PBEsol run on wurtzite BeO (P63mc) finished: calculated Eg^dir = 7.51 eV; vs measured: band gap 10.6 eV
HSE06 run on Ge4TeSe3 (R3m) finished: calculated Eg^dir = 0.37 eV
HSE06 run on TiCuTlS3 (Cmcm) finished: calculated Eg^dir = 0.57 eV
HSE06 run on In2CaO4 (Fd-3m) finished: calculated Eg^dir = 3.57 eV, calculated band gap with SOC = 3.56 eV; vs measured: In2CaO4 (orthorhombic, Pnma): band gap 3.88 eV (powder, diffuse reflectance)
HSE06+D3 run on ZnCl2 (P-3m1) finished: calculated Eg^dir = 5.99 eV, density = 3.64 g/cm^3, energy relative to competing phases = 27 meV atom⁻¹; vs measured: ZnCl2 (phase not stated): density 2.9 g/cm³ (298 K)
HSE06 run on Be2PN3 (Cmc21) finished: calculated Eg^dir = 6.50 eV, density = 3.25 g/cm^3, energy relative to competing phases = -160 meV atom⁻¹
r2SCAN run on Nb2Be2O7 (P-1) finished: calculated Eg^dir = 3.30 eV, calculated band gap with SOC = 3.03 eV
HSE06 run on Sn3InRbGe2 (Cmc21) finished: calculated Eg^dir = 0.25 eV
HSE06 run on Ga4As2S3 (Cmc21) finished: calculated Eg^dir = 2.76 eV
HSE06 run on K2SiS4 (P-1) finished: calculated Eg^dir = 3.74 eV
HSE06 run on SnBe4As11 (C2/m) finished: calculated Eg^dir = 0.57 eV
r2SCAN+rVV10 run on GeS2 (P-4m2) finished: calculated Eg^dir = 1.50 eV
HSE06 run on LaB3O6 (P21) finished: calculated Eg^dir = 7.22 eV, density = 5.02 g/cm^3, energy relative to competing phases = 17 meV atom⁻¹; vs measured: LaB3O6 (C2/c): density 4.2 g/cm³ (single crystal, X-ray density, X-ray diffraction)
HSE06 run on BaHfS3 (Pnma) finished: calculated Eg^dir = 2.04 eV
HSE06 run on ZnCdSeS (R3m) finished: calculated Eg^dir = 1.63 eV; vs measured: Cd0.5Zn0.5S0.5Se0.5 (wurtzite, P63mc): band gap 2.43 eV (film, 300 K, optical transmission)
HSE06 run on Sn2Au3Si3P6 (I-43m) finished: calculated Eg^dir = 0.29 eV
HSE06 run on Ba3BN3 (P63/m) finished: calculated Eg^dir = 0.84 eV, calculated band gap with SOC = 0.78 eV
HSE06 run on Gd5Sc3O12 (P21/c) finished: calculated Eg^dir = 6.01 eV, calculated band gap with SOC = 5.93 eV
HSE06 run on Ca2O (Fm-3m) finished: calculated Eg^dir = 1.69 eV
HSE06 run on Ca2Ge3O8 (C2/m) finished: calculated Eg^dir = 5.38 eV, calculated band gap with SOC = 5.06 eV
HSE06 run on La2MgSnO6 (P21/c) finished: calculated Eg^dir = 6.07 eV, calculated band gap with SOC = 5.81 eV, density = 6.63 g/cm^3, energy relative to competing phases = 1 meV atom⁻¹
HSE06+D3 run on HgGa2Se2 (P63/mmc) finished: calculated Eg^dir = 1.11 eV, calculated band gap with SOC = 0.23 eV, density = 6.60 g/cm^3, energy relative to competing phases = 91 meV atom⁻¹
HSE06 run on GaLiSi7P2 (P3m1) finished: calculated Eg^dir = 0.43 eV, density = 2.54 g/cm^3, energy relative to competing phases = 72 meV atom⁻¹
HSE06 run on orthorhombic HfSrO3 (Pnma) finished: calculated Eg^dir = 5.86 eV, density = 7.64 g/cm^3, energy relative to competing phases = -46 meV atom⁻¹; vs measured: density 7.6 g/cm³ (orthorhombic perovskite); HfSrO3 (Pnma): band gap 6.1 eV (film, spectroscopic ellipsometry)